Simulation summary

With HSE12, we obtain for a (001)-oriented surface of orthorhombic TlK₂Br₃ (Immm) (13.9-Å-thick slab) an ionisation energy of 5.76 eV.
With r2SCAN, we obtain for an Ag-for-Pt substitution (Ag_{Pt}) (site 3 of 3) in monoclinic Pt₃IrSi₄ (Pm) (16.7% Ag-doped) a length of lattice vector a of 5.565 Å, a lattice parameter b of 3.582 Å, a lattice constant c of 6.025 Å, an average distance from the impurity site to the 10 nearest atoms of 2.693 Å and a volume change per atom of 1.202 %.
With PBEsol, we obtain for a neutral Mn-on-Ga antisite (Mn_{Ga}) in tetragonal Ga₂CuRh₂MnTi₂ (P-4m2) (32 atoms/cell) a density of states within about 0.4 eV of the Fermi energy of 0.481 states/eV per atom, a degree of spin polarisation around E_F of 6.71 %, a net spin magnetic moment per cell of 3.943 Bohr magnetons and a largest local spin magnetic moment μ_spin of 3.353 Bohr magnetons.
Calculations on a (001)-oriented surface of tetragonal Sn₄Rh (I4₁/acd) (17.4-Å-thick slab) with HISS (remark: doubtful: it includes the strain energy of another functional's geometry) yield an E_surf of 0.59 J m⁻².
Calculations on a Hf-for-Zr substitution (Hf_{Zr}) in tetragonal V₂TaZrGe₂ (P4mm) (1 out of 4) with rev-vdW-DF2 (remark: doubtful: it includes the strain energy of another functional's geometry) yield a substitution energy of 0.13 eV.
Calculations on a Ca-for-Zr substitution (Ca_{Zr}) (6-fold site) in AlZr₃C₂ MAX phase (1 out of 18) with PBEsol yield a density of states within about 0.4 eV of the Fermi energy of 0.348 states/eV per atom.
Calculations on a (010)-oriented surface of orthorhombic Al₅NiCo₂Ru₂ (Amm2) (8.1-Å-thick slab) with HSE06 yield a density of states within about 0.2 eV of the Fermi energy of 0.309 states/eV per atom, a degree of spin polarisation around E_F of -1.50 % and a largest local spin magnetic moment μ_spin of 1.828 Bohr magnetons.
Calculations on a Se-for-N substitution (Se_{N}) in cubic MnN (Fm-3m) (1 out of 16) with HISS (remark: not the ground state) yield a net spin magnetic moment per cell of 64.05 Bohr magnetons and a largest local spin magnetic moment μ_spin of 3.786 Bohr magnetons.
With HSE06+D3, we obtain for monoclinic PbLa₄GeI₄ (C2/m) a computed energy gap of 0.42 eV.
With HSE06, we obtain for a Zr-for-Ta substitution (Zr_{Ta}) (site 2 of 2) in tetragonal Ru₆NbTa₂Ti₃ (P4mm) (1 out of 4) a density of states within about 0.4 eV of the Fermi energy of 0.573 states/eV per atom.
With r2SCAN+D3(BJ), we obtain for a neutral Rb-on-Ca antisite (Rb_{Ca}) in rhombohedral CaRbCl₃ (R3c) (40 atoms per supercell, pure elements as reference) an energy of formation of 5.53 eV.
With r2SCAN, we obtain for Ir substituting for Pt in NbPtSi (Pnma) (1 in 8) a substitution energy of -0.21 eV.
Calculations on a neutral vanadium interstitial in trigonal TlGeVCl₆ (P312) (27 atoms per supercell, pure elements as reference) with PBEsol yield an energy of formation of 0.66 eV.
With rVV10, we obtain for a neutral I-site vacancy (V_{I}) in triclinic AgC₄NH₃I (P-1) (60 atoms per supercell, pure elements as reference) an energy of formation of 3.03 eV.
With HSE06, we obtain for a Se-for-Cl substitution (Se_{Cl}) (site 1 of 2) in rhombohedral SnCdNa₂Cl₆ (R3) (1 out of 24) a substitution energy of 2.32 eV.
With PBEsol, we obtain for a (100) surface slab of Sn₂InPdBa (ca. 10 Å thick, in the ordered crystal's own setting, outermost In sites occupied by Ga) a density of states within about 0.2 eV of the Fermi energy of 0.596 states/eV per atom.
Calculations on an Au-for-In substitution (Au_{In}) (site 2 of 2) in gamma-InSe (R3m) (12.5% Au-doped) with r2SCAN+rVV10 yield a length of lattice vector a of 4.086 Å, a lattice constant c of 24.11 Å, an average distance from the impurity site to the 4 nearest atoms of 2.573 Å and a volume change per atom of -1.297 %.
Calculations on L12 SnPt₃ with PET-MAD-S 1.6 (machine-learned potential) yield an E_f of -0.39 eV/atom. As measured, it has a formation enthalpy of -200.8 kJ/mol (298 K, direct calorimetry).
With r2SCAN+D3(BJ), we obtain for a nanosheet of monoclinic Sn₃MgO₄ (C2/m) (1-layer slab) a reciprocal of the direction-averaged inverse hole effective mass of 3.182 m₀.
With vdW-DF3-opt2, we obtain for the (110) surface of Ba2V2O7 (C2/m) (18.5 Å film) (remark: doubtful: it includes the strain energy of another functional's geometry) an E_surf of 0.49 J m⁻².
With PBEsol, we obtain for tetragonal In₄CuPd (I422) a compression modulus of 88 GPa.
With r2SCAN, we obtain for a (001)-oriented surface of monoclinic In₂Ag₆Au₃ (C2/m) (10.1-Å-thick slab) (remark: doubtful) a density of states within about 0.2 eV of the Fermi energy of 0.285 states/eV per atom.
With HSE06, we obtain for a (110) surface slab of Zr₃Te (around 10 Å in thickness) a computed energy gap of 0.00 eV.
With vdW-DF2, we obtain for a vanadium-for-Cr substitution in scheelite-type CrSrO₄ (1 out of 4) (remark: doubtful: it includes the strain energy of another functional's geometry) a substitution energy of -0.26 eV.
With r2SCAN, we obtain for a (010)-oriented surface of orthorhombic MoNb₅ (Cmmm) (13.7-Å-thick slab) a work function Φ of 4.57 eV.
With PBEsol, we obtain for cubic BiRu₂Sc (Fm-3m) (remark: doubtful) a mean Fermi velocity ⟨v_F⟩ of 2.576 10⁵ m/s.
Calculations on a neutral Se interstitial (Seᵢ) in monoclinic Sc₂Se₃ (C2/c) (Se-rich limit, 30-atom supercell) with SCAN+rVV10 (remark: doubtful: it includes the strain energy of another functional's geometry) yield an energy of formation of 1.25 eV.
With MS1, we obtain for a Ga-for-Si substitution (Ga_{Si}) (9-fold site) in orthorhombic Zr₅Si₃ (Fmmm) (1 out of 12) (remark: doubtful: it includes the strain energy of another functional's geometry) a substitution energy of 0.61 eV.
With r2SCAN+rVV10, we obtain for a nanosheet of monoclinic PdSeO₃ (C2/m) (2-layer-thick film) a computed smallest valence-to-conduction band gap at the same k-point of 0.610 eV.
With SCAN+rVV10, we obtain for a neutral Cd-site vacancy (V_{Cd}) (4-fold site) in orthorhombic Cd₂OS (Cmc2₁) (32 atoms/cell) a computed max. energy gap near E_F of 0.673 eV and a computed gap between the highest occupied and lowest unoccupied levels of 0.000 eV.
With HSE06, we obtain for a (11-20)-oriented surface of hexagonal ScCaB₄ (P6/mmm) (9.5-Å-thick slab) a work function Φ of 3.02 eV.
With HSE06, we obtain for a Ba-for-Rb substitution (Ba_{Rb}) in rhombohedral TlRbBr₃ (R-3) (1 out of 6) (remark: doubtful) a net spin magnetic moment per cell of 0.500 Bohr magnetons and a largest local spin magnetic moment μ_spin of 0.149 Bohr magnetons.